First-principles data

NaLaCu10 (space group P6/mmm, #191) / PET-OMat-S (machine-learned potential) / K0: 92 GPa
WMoS3Se, sheet / GLLB-SC (remark: doubtful) / directionally averaged hole effective mass (harmonic mean): 0.489 m_e
PtNiGe (space group Pm, #6), -1% uniaxial strain along [001] / SevenNet-0 (machine-learned potential) / E_strained − E_unstrained: 0.169 meV per atom / applied uniaxial stress (σ > 0 for tension): -0.357 GPa
lead(II) oxide (PbO), 2D sheet, +3% uniaxial strain in its plane, at right angles to a shortest lattice vector / LDA / E_strained − E_unstrained: -0.245 meV per atom / 2D uniaxial stress σ (positive in tension): -0.042 N/m
rock-salt ZnO (space group Fm-3m), +1.6% biaxial strain in the (001) plane / PBEsol / min. optical phonon freq. at Γ (imag. as negative): 176.8 cm-1 / mean electronic dielectric constant ε∞: 5.474 / directionally averaged long-wavelength refractive index: 2.340 / extraordinary minus ordinary refractive index: -0.003; vs measured: unstrained ZnO (P63mc): electronic permittivity 3.7 (optical frequencies); unstrained ZnO (wurtzite, P63mc): refractive index 2.029 (300 K, one of two principal indices); unstrained ZnO (zincite, P63mc): size of the birefringence 0.016 (at 589 nm, uniaxial positive)
TiPtSe2Te2, 2D sheet / r²SCAN / cell parameter a: 3.746 Å / lattice parameter b: 6.268 Å / avg. NN distance rNN: 2.574 Å / thickness excluding van der Waals radii: 3.455 Å / shortest bond length from Ti to its first coordination sphere: 2.505 Å / longest Ti bond length in the first coordination shell: 3.318 Å
SiGe (space group P3m1, #156), +1% uniaxial strain along [0001] / GFN1-xTB (tight binding) / min. optical phonon freq. at Γ (imag. as negative): 55.99 cm-1
TiNbC2 (space group R-3m, #166) / PBEsol / electronic DOS in a window of about ±0.2 eV centered on the Fermi energy: 0.314 states/eV per atom / mean magnitude of the group velocity on the Fermi surface: 6.216 10⁵ m/s
B2AlSb3 (space group P3m1, #156) / PET-MAD-S 1.6 (machine-learned potential) (remark: without LO-TO splitting) / highest optical phonon frequency at Γ: 583 cm-1
NaLiFe2O4 (space group P2/m, #10) / MACE-MPA-0 (machine-learned potential) / average volume per atom: 10.6 Å³/atom
InGaSe2, 2D sheet, +1.5% biaxial strain in its plane / PBE0@PBE / computed band gap: 2.59 eV
InB2N3 (space group Cmc21) / PBEsol / average volume per atom: 8.3 Å³/atom
InGa3N3As (space group P3m1, #156) / LDA (remark: doubtful: the k-mesh, or the interpolation on it, may be too coarse) / electronic DOS in a window of about ±0.2 eV centered on the Fermi energy: 0.115 states/eV per atom
AlBAsSb (space group R3m) / PBE / min. optical phonon freq. at Γ (imag. as negative): 78.38 cm-1
quartz (silica) (space group P3221, #154), at 10 GPa / non-SCC DFTB (tight binding) / average volume per atom: 10.2 Å³/atom; vs measured: SiO2 (P3221) at ambient pressure: volume 12.56 Å³/atom (298 K, diffraction)
SrMgSi (space group P4/nmm) / PBEsol / average volume per atom: 25.2 Å³/atom